- Ga3SbN2As2 (Pm): PBEsol atomic volume 18.1 Å³/atom
- ordered Sn₀.₅Ge₀.₅O₂ (P2₁/c): PBEsol atomic volume 10.8 Å³/atom
- CoCuAl2 (I4/mmm), -1% uniaxial strain along [110]: TM atomic volume 11.9 Å³/atom
- Sr2CdAl7 (P-4m2): LDA atomic volume 21.4 Å³/atom
- BiSbOS₂ (P4/nmm): r2SCAN+rVV10 atomic volume 20.7 Å³/atom
- InGa₄AlP₆ (Pmm2), +2% uniaxial strain along [001]: PBEsol atomic volume 21.1 Å³/atom
- hcp rhodium: GFN1-xTB (tight binding) atomic volume 14.4 Å³/atom; vs experimental value: Rh (Fm-3m): volume = 13.75 Å³/atom (diffraction)
- Hf₄Ru₅Zn (P4/mmm): MACE-MPA-0 (machine-learned potential) atomic volume 16.4 Å³/atom
- Zr₂Pt₆B (Fm3̄m): PBEsol atomic volume 15.4 Å³/atom
- CrRuP (Pnma), +1.6% biaxial strain in the (001) plane: r²SCAN atomic volume 13.7 Å³/atom
- Li₇Cu (Fm3̄m): r²SCAN atomic volume 16.8 Å³/atom
- Ti₂BN (Cmcm), -1.5% uniaxial strain along [010]: PBEsol atomic volume 9.8 Å³/atom